Computed values

Q: What does PET-OMat-S (machine-learned potential) give for Zn4SSe3 (space group Amm2) (-1.5% uniaxial strain along [010])?
A: The cell volume per atom is 22.6 A^3/atom.

Q: What does PBEsol give for Al4Co2Fe (space group No. 139)?
A: The elastic stiffness constant C13 is 105.4 GPa, the elastic stiffness constant C33 is 252.0 GPa, the elastic stiffness constant C44 is 116.4 GPa, the maximum local spin moment is 0.108 Bohr magnetons, the Voigt-Reuss-Hill Poisson ratio ν_VRH is 0.236 and the isotropic aggregate V_P is 7.550 km s⁻¹.

Task: estimate the MACE-MPA-0 (machine-learned potential) result for PtNiOCl2 (space group No. 15) (remark: doubtful: it relaxed to a cell whose proportions differ from the given one's by over 8%; without LO-TO splitting).
Answer: highest Γ-point phonon frequency 421 cm^-1

Task: estimate the LAK result for Sn3Y5 (space group No. 193) (remark: doubtful: it includes the strain energy of another functional's geometry).
Answer: heat of formation -0.76 eV atom⁻¹
Experimentally, it has a formation enthalpy of -582.4 kJ/mol (calorimetry).

Task: estimate the PBE0 result for cubic indium digermanate (+0.75% biaxial strain in the (111) plane).
Answer: calculated E_g^dir 3.834 eV
Measurements on unstrained In2Ge2O7 (C2/m) find a band gap of 4.43 eV.

Task: estimate the HSE06 result for ZrPt2S4Se2 (space group P3m1).
Answer: calculated VBM–CBM gap 0.87 eV

Q: What does r2SCAN give for PbGe3 (space group No. 115) (-1% biaxial strain in the (110) plane)?
A: The (110) out-of-plane strain is 0.868 %.

Task: estimate the PBEsol result for Cd3Zn3S5Se (space group No. 1) (on the lattice of Mg3Zn3S5Se).
Answer: directional harmonic mean hole mass ⟨1/m_h*⟩⁻¹ 0.365 m₀

Q: What does PBEsol give for Li7TaO6 (space group R3) (+1% biaxial strain in the (10-10) plane)?
A: The cell volume per atom is 9.3 A^3/atom.

Q: What does PBEsol give for GaAuTe2 (space group No. 122)?
A: The cell volume per atom is 29.7 A^3/atom.

Q: What does PBEsol give for RuIn3 (space group P42/mnm) (+1.5% biaxial strain in the (110) plane, other dimensions held)?
A: The calculated VBM–CBM gap is 0.19 eV.

Q: What does r2SCAN give for CoRu7 (space group No. 225) (+0.8% biaxial strain in the (001) plane)?
A: The density of states within about 0.2 eV of the Fermi energy is 1.035 states/eV per atom, the energy relative to the unstrained structure is 2.837 meV atom⁻¹ and the mean in-plane stress (negative in compression) is 4.229 GPa.

Task: estimate the PBEsol result for Ag2Ta2C (space group No. 166).
Answer: cell volume per atom 15.1 A^3/atom

Task: estimate the MACE-MPA-0 (machine-learned potential) result for CoCr8 (space group No. 139) (+1.5% biaxial strain in the (001) plane).
Answer: cell volume per atom 11.9 A^3/atom

Q: What does HSE06+D3 give for SiI3At (space group No. 31) (at 4 GPa)?
A: The electron band mass is 0.49 m₀.

Task: estimate the MACE-MPA-0 (machine-learned potential) result for PdCuRu10 (space group No. 187).
Answer: elastic stiffness constant C44 120.6 GPa, Voigt-Reuss-Hill Poisson ratio ν_VRH 0.275, isotropic aggregate V_P 6.488 km s⁻¹, transverse acoustic velocity v_T in polycrystalline form 3.617 km s⁻¹ and θ_D^el 498.9 K

Q: What does PBEsol give for SnFe5 (space group No. 12) (no spin)?
A: The cell volume per atom is 11.5 A^3/atom.

Q: What does mTASK give for A-site-ordered perovskite Cu3V4YO12?
A: The density of states within about 0.4 eV of the Fermi energy is 0.330 states/eV per atom, the spin polarisation of the electronic states near the Fermi level is 98.76 % and the maximum local spin moment is 1.293 Bohr magnetons.

Q: What does PBEsol give for Al4In2As3P3 (space group No. 156)?
A: The electron band mass is 0.34 m₀.

Task: estimate the HSE06 result for Zr8Cr (space group I4/mmm).
Answer: heat of formation 0.31 eV atom⁻¹

Task: estimate the SevenNet-l3i5 (machine-learned potential) result for Zn2FeMn (space group No. 139) (at 3 GPa).
Answer: elastic stiffness constant C44 91.93 GPa, Voigt-Reuss-Hill Poisson ratio ν_VRH 0.357, isotropic aggregate V_P 5.438 km s⁻¹, transverse acoustic velocity v_T in polycrystalline form 2.564 km s⁻¹ and θ_D^el 367.5 K

Task: estimate the PET-OMat-S (machine-learned potential) result for Al3Ni2Nb (space group No. 123).
Answer: lowest zone-center optical phonon frequency (negative if imaginary) 123.7 cm^-1

Q: What does SevenNet-l3i5 (machine-learned potential) give for Pd3SmB (space group No. 221)?
A: The Voigt–Reuss–Hill shear modulus is 10.04 GPa, the E_VRH is 29.38 GPa, the elastic stiffness constant C11 is 182.4 GPa, the elastic stiffness constant C12 is 109.5 GPa, the elastic stiffness constant C44 is 2.51 GPa and the Voigt-Reuss-Hill Poisson ratio ν_VRH is 0.463.

Q: What does r2SCAN+D3(BJ)-ATM give for C5H6N2Se4 (space group P-1) (at 6 GPa)?
A: The density of states within about 0.4 eV of the Fermi energy is 0.067 states/eV per atom.